| Crystal | Space group | Case | Theory | Remark | Result | expt. |
|---|---|---|---|---|---|---|
| WAu$_4$ | I4/m | ε_[100] = -1%, uniaxial | r2SCAN | - | unit-cell parameter c 4.190 angstrom; mass per unit volume 18.95 g/cm3; average nearest-neighbour interatomic distance 2.820 angstrom; minimum first-shell coordination distance d$_{min}$ of W 2.825 angstrom; longest W bond length in the first coordination shell 2.903 angstrom; average strain perpendicular to the loading direction 0.468 % | - |
| LuMnOTe2 | C2/m | - | PBEsol | doubtful | unit-cell parameter c 9.292 angstrom | - |
| HfMnGaC | P-6m2 | - | PBEsol | doubtful | unit-cell parameter c 12.76 angstrom | - |
| Li$_2$TeS$_4$ | I-42m | - | r²SCAN+rVV10 | doubtful: two programs disagree under rev-vdW-DF2 | unit-cell parameter c 8.368 angstrom | - |
| ZrTeFI | R3m | - | r²SCAN+D3(BJ) | doubtful | unit-cell parameter c 22.52 angstrom | - |
| CoNi$_5$Cu$_4$ | P4/mmm | ε_[100] = -0.8%, uniaxial | PBEsol | - | unit-cell parameter c 17.67 angstrom; mass per unit volume 9.429 g/cm3; average nearest-neighbour interatomic distance 2.442 angstrom; minimum first-shell coordination distance d$_{min}$ of Ni 2.424 angstrom; longest Ni bond length in the first coordination shell 2.510 angstrom; average strain perpendicular to the loading direction 0.255 % | - |
| rutile-type tantalum(IV) oxide | - | ε_[100] = +0.75%, uniaxial | r2SCAN | - | unit-cell parameter c 2.849 angstrom; mass per unit volume 10.01 g/cm3; average nearest-neighbour interatomic distance 2.003 angstrom; minimum first-shell coordination distance d$_{min}$ of O 2.003 angstrom; longest O bond length in the first coordination shell 2.082 angstrom; average strain perpendicular to the loading direction -0.307 % | unstrained TaO2 (tetragonal, P42/mnm): a = 4.709, c = 3.065 Å, density 10 g/cm³ (298 K) |
| Y$_3$ScO$_6$ | R-3 | biaxially strained by +0.75% in the (10-10) plane | HSE06 | - | unit-cell parameter c 11.04 angstrom; mass per unit volume 4.779 g/cm3; average nearest-neighbour interatomic distance 2.157 angstrom; minimum first-shell coordination distance d$_{min}$ of O 2.108 angstrom; longest O bond length in the first coordination shell 2.350 angstrom; (10-10) out-of-plane strain -0.580 % | - |
| B$_5$P$_2$Bi$_2$Sb | R3m | biaxially strained by -3.6% in the (11-20) plane | r2SCAN | - | unit-cell parameter c 42.54 angstrom; mass per unit volume 7.030 g/cm3; average nearest-neighbour interatomic distance 2.042 angstrom; minimum first-shell coordination distance d$_{min}$ of Bi 2.218 angstrom; longest Bi bond length in the first coordination shell 2.310 angstrom; (11-20) out-of-plane strain 1.736 % | - |
| C9H9ClO3 | P21 | at 2 GPa | r²SCAN+D3(BJ) | doubtful: two programs disagree under rVV10 | unit-cell parameter c 10.32 angstrom | C9H9ClO3 (P21): a = 6.377, b = 6.972, c = 10.514 Å (122 K, on the paper's own axes) |
| NiO2 | P63mc | - | r²SCAN+D3(BJ) | doubtful | unit-cell parameter c 8.785 angstrom | - |
| ε-indium(II) selenide | - | ε_[11-20] = +2.4%, uniaxial | HSE06+D3 | - | unit-cell parameter c 17.00 angstrom; mass per unit volume 5.297 g/cm3; average nearest-neighbour interatomic distance 2.639 angstrom; minimum first-shell coordination distance d$_{min}$ of In 2.638 angstrom; longest In bond length in the first coordination shell 2.791 angstrom; average strain perpendicular to the loading direction -0.695 % | InSe (ε-2H, P-6m2): c = 16.7 Å (single crystal, undoped, melt-grown, convergent beam electron diffraction); unstrained InSe (rhombohedral, R3m): density 5.59 g/cm³ |
| V$_3$Mn$_4$Si | R-3m | ε_[1-100] = -2%, uniaxial | PBEsol | - | unit-cell parameter c 19.75 angstrom; mass per unit volume 7.472 g/cm3; average nearest-neighbour interatomic distance 2.381 angstrom; minimum first-shell coordination distance d$_{min}$ of V 2.365 angstrom; longest V bond length in the first coordination shell 2.862 angstrom; average strain perpendicular to the loading direction 0.599 % | - |
| VCo3 | P63/mmc | -1% biaxial strain in the (10-10) plane | r2SCAN | - | unit-cell parameter c 11.88 angstrom; mass per unit volume 9.130 g/cm3; average nearest-neighbour interatomic distance 2.409 angstrom; minimum first-shell coordination distance d$_{min}$ of V 2.407 angstrom; longest V bond length in the first coordination shell 2.484 angstrom; (10-10) out-of-plane strain 0.637 % | unstrained VCo3 (P63/mmc): a = 5.032, c = 12.27 Å (diffraction) |
| LiRhSe$_2$ | P-3m1 | under an applied pressure of 4 GPa | PBEsol | doubtful | unit-cell parameter c 5.475 angstrom | - |
| tetragonal zircon bismuth vanadium tetraoxide | I4$_1$/amd | biaxially strained by +1.6% in the (100) plane | HSE06 | - | unit-cell parameter c 6.522 angstrom; mass per unit volume 6.141 g/cm3; average nearest-neighbour interatomic distance 1.817 angstrom; minimum first-shell coordination distance d$_{min}$ of V 1.706 angstrom; longest V bond length in the first coordination shell 1.713 angstrom; (100) out-of-plane strain -1.086 % | unstrained BiVO4 (dreyerite, I41/amd): density 6.25 g/cm³ (X-ray); unstrained BiVO4 (dreyerite, zircon type, I41/amd): a = 7.303, c = 6.458 Å |
| GaAl3AsSb3 | P3m1 | -1% biaxial strain in the (10-10) plane | PBEsol | - | unit-cell parameter c 13.92 angstrom; mass per unit volume 4.490 g/cm3; average nearest-neighbour interatomic distance 2.577 angstrom; minimum first-shell coordination distance d$_{min}$ of Sb 2.624 angstrom; longest Sb bond length in the first coordination shell 2.653 angstrom; (10-10) out-of-plane strain 0.720 % | - |
| wurtzite indium monophosphide | - | biaxially strained by -2.4% in the (10-10) plane | HSE06 | - | unit-cell parameter c 6.668 angstrom; mass per unit volume 4.863 g/cm3; average nearest-neighbour interatomic distance 2.524 angstrom; minimum first-shell coordination distance d$_{min}$ of P 2.524 angstrom; longest P bond length in the first coordination shell 2.543 angstrom; (10-10) out-of-plane strain 1.822 % | InP (P63mc): a = 4.142, c = 6.801 Å (nanostructure, X-ray diffraction); unstrained InP (F-43m): density 4.81 g/cm³ |
| Y2MnZrS6 | R3 | +0.8% biaxial strain in the (10-10) plane | HSE06 | - | unit-cell parameter c 18.01 angstrom; mass per unit volume 3.704 g/cm3; average nearest-neighbour interatomic distance 2.572 angstrom; minimum first-shell coordination distance d$_{min}$ of Zr 2.522 angstrom; longest Zr bond length in the first coordination shell 2.623 angstrom; (10-10) out-of-plane strain -0.794 % | - |
| BaMn$_2$NP | Cmcm | - | PBEsol | not the ground state; doubtful | unit-cell parameter c 6.726 angstrom | - |
| HoKSe$_2$ | R-3m | - | PBEsol | doubtful | unit-cell parameter c 22.55 angstrom | - |
| wurtzite zinc telluride | P6$_3$mc | biaxially strained by -0.8% in the (10-10) plane | HSE06 | - | unit-cell parameter c 7.071 angstrom; mass per unit volume 5.585 g/cm3; average nearest-neighbour interatomic distance 2.649 angstrom; minimum first-shell coordination distance d$_{min}$ of Te 2.649 angstrom; longest Te bond length in the first coordination shell 2.656 angstrom; (10-10) out-of-plane strain 0.580 % | unstrained ZnTe (F-43m): density 5.636 g/cm³ (300 K); unstrained ZnTe (P63mc): a = 4.27, c = 6.99 Å (diffraction) |
| BaSr$_2$Ca$_3$ | P4/mmm | biaxially strained by -2% in the (100) plane | r2SCAN | - | unit-cell parameter c 13.29 angstrom; mass per unit volume 2.345 g/cm3; average nearest-neighbour interatomic distance 4.036 angstrom; minimum first-shell coordination distance d$_{min}$ of Sr 4.014 angstrom; longest Sr bond length in the first coordination shell 4.946 angstrom; (100) out-of-plane strain 3.987 % | - |
| chalcopyrite cadmium silicon diarsenide | - | biaxially strained by -0.75% in the (100) plane | HSE06 | - | unit-cell parameter c 10.87 angstrom; mass per unit volume 5.077 g/cm3; average nearest-neighbour interatomic distance 2.428 angstrom; minimum first-shell coordination distance d$_{min}$ of Si 2.355 angstrom; longest Si bond length in the first coordination shell 2.358 angstrom; (100) out-of-plane strain 0.733 % | unstrained CdSiAs2 (chalcopyrite, I-42d): a = 5.884, c = 10.882 Å (298 K), density 5.12 g/cm³ (X-ray density, X-ray diffraction) |